Simulation summary

| Crystal | Symmetry | System | Theory | Result | observed |
|---|---|---|---|---|---|
| bcc nickel | - | - | MEAM (force field) | E − E$_{fcc}$ 160.7 meV per atom | - |
| CsRbFCl | P4mm | uniaxial [110] strain of +1% | DFT-PBE | strain energy 0.226 meV per atom; applied uniaxial stress (σ > 0 for tension) 0.259 GPa | - |
| In$_2$Hf$_2$O$_7$ | C2/m | external pressure of 5 GPa | PBE0@PBE | calculated band gap E$_g$ 4.90 eV | - |
| La2NiLiSb4 | P-4m2 | - | DFT-PBE | lattice parameter a 4.458 Å; c 10.11 Å; density ρ 6.862 g cm⁻³; mean nearest-neighbour (NN) spacing 2.929 Å | - |
| NiSi3P4 | I-42m | at 4 GPa | PET-OMat-S (machine-learned potential) | atomic volume 17.0 Å3/atom | NiSi3P4 (I-42m) at ambient pressure: volume = 17.22 Å³/atom (diffraction) |
| SnSiAs2 | P3m1 | - | DFT (LDA) | formation energy per atom 0.17 eV atom⁻¹ | - |
| Ba$_2$SnPbO$_6$ | Fm-3m | (001) plane strained biaxially by +2%, remaining dimensions unchanged | PET-MAD-S 1.6+D3(BJ) (machine-learned potential) | strain energy 11.82 meV per atom; mean biaxial stress (tension positive) 6.037 GPa | - |
| lanthanum silver oxysulfide (LaAgOS) | P3m1 | [1-100]–[0001] shear strain: +6.75% | DFT-PBE | mean nearest-neighbour (NN) spacing 2.425 Å; minimum first-shell coordination distance d$_{min}$ of Ag 2.426 Å; longest Ag bond length in the first coordination shell 2.428 Å | - |